MS2 predicts that MgGa2Te4 [P-42m, #111] (remark: doubtful: it includes the strain energy of another functional's geometry) has an E_form of -0.48 eV per atom.
DFT-HSE06 gives Cd3Mg2Se5 [Imm2] an E_form of -1.02 eV per atom.
sX-LDA gives metacinnabar (mercury(II) sulfide) (-3.6% [111] uniaxial strain) a V/N of 25.1 Å3/atom. Experiment gives unstrained HgS (F-43m) a volume of 25.05 Å³/atom (diffraction).
DFT-r2SCAN gives Pd20AgAu3 [I4/mmm, #139] (+2.4% [110] uniaxial strain) a mean lateral strain ε_lat of -1.028 %.
DFT-PBEsol gives Ru5Au [P4/mmm] (on the lattice of Pt5Au) a density of electronic states g(E) within roughly 0.2 eV on either side of the Fermi level of 1.232 states/eV per atom, an arithmetic mean of the Voigt and Reuss shear moduli of 92.24 GPa, a Young's modulus E in the Hill approximation of 232.3 GPa, a C11 of 348.5 GPa, a C12 of 53.55 GPa and a C13 of 105.1 GPa.
DFT-r2SCAN gives Sr2ReRhO6 [R-3, #148] a total magnetic moment per atom of 0.20 μB per atom.
AM05 predicts that La2Ru2CPb2 [C2/m] (at 0.5 GPa) has a density of electronic states g(E) within roughly 0.2 eV on either side of the Fermi level of 0.588 states/eV per atom.
TASK gives NaC9H7O7 [P-1] (-0.5% uniaxial strain along [001]) (remark: doubtful) a hole effective mass (harmonic mean over directions) of 3.011 mₑ.
optB88-vdW gives Pt5AgSi [P4/mmm, #123] a V/N of 16.2 Å3/atom.
rev-vdW-DF2 predicts that AlB4As3P2 [Fmm2, #42] has an E_form of 0.30 eV per atom.
PET-OMat-S (machine-learned potential) gives NiZn2Cu4 [R3m, #160] a V/N of 12.3 Å3/atom.
DFT-PBEsol gives Li4WO5 [I4, #79] a V/N of 8.8 Å3/atom.
DD-RSH-CAM gives Ge2HCl5 [P2_1/c, #14] a calculated VBM–CBM gap of 7.40 eV.
DFT (LDA) gives Ba2DySbO6 [Fm-3m, #225] a maximum atom-resolved spin moment of 4.869 Bohr magnetons.
DFT (LDA) predicts that TlI-type stannous sulfide ((001) in-plane biaxial strain of +3%) has a calculated minimum direct band gap of 0.682 eV. In the lab, unstrained SnS (orthorhombic, Pnma) shows a smallest direct gap of 1.3 eV.
DFT-HSE06 predicts that CoAl5 [P4/mmm, #123] (remark: doubtful: it includes the strain energy of another functional's geometry) has an E_form of -0.14 eV per atom.
HSE06+D3 gives carbon ditelluride (CTe2) [P4_2/mnm, #136] a calculated minimum direct band gap of 1.905 eV.
DFT-PBEsol predicts that BST 50/50 (BaSrTi2O6) [P4mm, #99] has a V/N of 12.2 Å3/atom.
DFT-PBEsol predicts that MnFe3 [R-3m, #166] (+1.2% [0001] uniaxial strain) has a unit-cell parameter a of 7.862 Å, a c of 2.418 Å, a ρ_calc of 8.563 g/cc, an average distance from each atom to its closest neighbor of 2.408 Å, a shortest center-to-vertex distance in the Fe coordination polyhedron of 2.408 Å and a maximum distance from Fe to its first-shell neighbors of 2.418 Å.
DFT (LDA) gives Sn3S [Pmm2, #25] (remark: doubtful: the k-mesh, or the interpolation on it, may be too coarse) a density of electronic states g(E) within roughly 0.2 eV on either side of the Fermi level of 0.400 states/eV per atom and an average electron speed at the Fermi level of 7.236 10⁵ m/s.
DFT-r2SCAN gives monoclinic barium bismuth oxide [C2/m, #12] (ε_biax = +3% in the (001) plane, all other strains zero) an average distance from each atom to its closest neighbor of 2.299 Å, a shortest center-to-vertex distance in the Ba coordination polyhedron of 2.739 Å and a maximum distance from Ba to its first-shell neighbors of 2.902 Å.
DFT-r2SCAN gives BaPt3Cu2 [P6/mmm, #191] (-2.4% [0001] uniaxial strain) a density of electronic states g(E) within roughly 0.2 eV on either side of the Fermi level of 0.532 states/eV per atom, a ΔE vs. the undeformed cell of 6.057 meV atom⁻¹ and a uniaxial tensile stress (negative in compression) of -4.060 GPa.
rev-vdW-DF2 gives H2Mg2O3 [P-3m1, #164] a C33 of 86.70 GPa, a C44 of 15.69 GPa and a ν_VRH of 0.250.
BEEF-vdW gives Ca2ScAuS6 [Fm-3m] a calculated VBM–CBM gap of 0.00 eV.
DFT-r2SCAN gives Ti5TeS3 [Cm, #8] a density of electronic states g(E) within roughly 0.2 eV on either side of the Fermi level of 0.733 states/eV per atom.
DFT-r2SCAN predicts that GaBr2I [P63/mmc] has an E_form of -0.40 eV per atom.
DFT (LDA) predicts that MgIr2Ga2 [P4/mbm] (at 1.5 GPa) has a V/N of 14.6 Å3/atom.
HSE06+D3 gives C10H10F6ClN2P [C2/m, #12] (sheared by +1.5% between the [100] and [010] axes) (remark: doubtful: the differences between the cells may be largely numerical noise or rounding) a calculated VBM–CBM gap of 5.47 eV.
DFT-PBEsol predicts that Cd2HfZrN4 [P2/m, #10] has a ρ_calc of 9.107 g/cc, an average distance from each atom to its closest neighbor of 2.267 Å, a unit-cell parameter a of 5.681 Å, a b-axis length of 3.290 Å, a c of 5.699 Å and a conventional unit cell angle β of 109.5 °.
DFT-r2SCAN gives MgPbP2 [I-42d, #122] an average electron effective mass of 0.10 mₑ.
rev-vdW-DF2 predicts that elemental sulfur (S) [P4_12_12, #92] (external pressure of 4 GPa) has an enthalpy difference with respect to the P42/mnm structure of 7.15 meV atom⁻¹.
DFT-r2SCAN predicts that Ta4C3 [R-3m, #166] (cell parameters taken from Hf4C3) has a C33 of 264.2 GPa, a C44 of 99.94 GPa, a ν_VRH of 0.165, a longitudinal sound speed in the polycrystalline material of 4.838 km/s, a polycrystalline transverse sound velocity of 3.066 km/s and a θD^el of 414.3 K.